First-principles data

When BeZn₂CdTe₄ (P4̄2m) is calculated with PBEsol, the volume is 27.8 Å³/atom. We ran PBEsol on Mg₂CdO₃ (P3̄m1) (+0.8% biaxial strain parallel to (101̄0)) and found that its volume is 10.7 Å³/atom. We ran r2SCAN on In₂Al₅As₄P₃ (R3m) (+1% biaxial strain parallel to (0001)) and found that its volume is 23.7 Å³/atom. When TiPdAl (P6₃/mmc) is calculated with optB88-vdW, the volume is 15.3 Å³/atom. We ran PET-OMat-S (machine-learned potential) on ScPt₂Ag (P4/mmm) and found that its volume is 16.7 Å³/atom. When TiCr2SiC4 (P3m1) is calculated with MACE-MPA-0 (machine-learned potential), the volume is 10.8 Å³/atom. When Zn₄S₂SeTe (I4̄2m) is calculated with LDA, the volume is 21.1 Å³/atom. When Re3Si4 (I4/mmm) (at 4 GPa) is calculated with PBEsol, the volume is 12.8 Å³/atom. When RuGa₃ (P4₂/mnm) is calculated with r²SCAN+rVV10, the volume is 17.4 Å³/atom. Experiment gives it a volume of 17.56 Å³/atom (diffraction). We ran r2SCAN on Ag2ZnPbS4 (I-4) (-1% biaxial strain in the (001) plane) and found that its volume is 23.6 Å³/atom. When Mg₃ZnO₄ (P4̄3m) is calculated with rigid-ion Morse (force field), the volume is 12.0 Å³/atom. When MgYGaSn (Pmmm) is calculated with r²SCAN+rVV10, the volume is 22.1 Å³/atom. When WB₂ (R3̄m) is calculated with HSE06, the volume is 9.1 Å³/atom. When WB2 (P6/mmm) is measured, the volume is 8.03 Å³/atom (diffraction). We ran r2SCAN on CaYAgZn (F4̄3m) and found that its volume is 23.7 Å³/atom. When NiCu₂Ag (P2/m) is calculated with EAM (force field), the volume is 13.3 Å³/atom. When Ta₂TiAlN₂ (P4/nmm) is calculated with r2SCAN, the volume is 12.4 Å³/atom. When Be₄TeSe₃ (Amm2) is calculated with PET-MAD-S 1.6 (machine-learned potential), the volume is 19.4 Å³/atom. We ran r2SCAN on In₃NAs₂ (P3m1) (+1.5% uniaxial strain parallel to [0001]) and found that its volume is 24.0 Å³/atom. We ran MS-PBEl on NaAgO2 (C2/m) and found that its volume is 13.7 Å³/atom. We ran r²SCAN+rVV10+SOC on Rh₄Sn₃Pb₅ (P4̄3m) (+1.2% uniaxial strain parallel to [110]) and found that its volume is 22.7 Å³/atom. When La₂Zr₂O₅Te₂ (I4/mmm) is calculated with r²SCAN+rVV10, the volume is 20.5 Å³/atom. We ran rev-vdW-DF2 on Ag2WTe4 (I-42m) and found that its volume is 31.8 Å³/atom. We ran r²SCAN+D3(BJ) on As₄Se₃ (R3̄m) and found that its volume is 22.8 Å³/atom. We ran r²SCAN+D3(BJ) on HfZrSe₂Te₂ (C2/m) (-2.4% biaxial strain parallel to (100)) and found that its volume is 27.5 Å³/atom. We ran r²SCAN+SOC on Sr₂Ca (R3̄m) and found that its volume is 52.1 Å³/atom. We ran r2SCAN on In₂Al₂PSb₃ (P3m1) and found that its volume is 29.8 Å³/atom. When SnSi7C8 (P-4m2) is calculated with PET-OMAD-S+D3(BJ) (machine-learned potential), the volume is 10.8 Å³/atom. When TaZr3C2N2 (Cmmm) is calculated with optB88-vdW, the volume is 12.1 Å³/atom. When Hf₂SnTe₃H₆ (Cm) is calculated with r2SCAN, the volume is 14.9 Å³/atom. When La4N2S3 (C2/c) is calculated with HSE06, the volume is 23.6 Å³/atom. We ran rVV10 on HfTiSe₂Te₂ (P3m1) and found that its volume is 27.1 Å³/atom. We ran PET-MAD-S 1.6 (machine-learned potential) on Cu₂SnS₃ (Cc) (pressurized to 3 GPa) and found that its volume is 19.2 Å³/atom. In experiments on Cu2SnS3 (Cc) at ambient pressure, the volume is 20.11 Å³/atom (diffraction).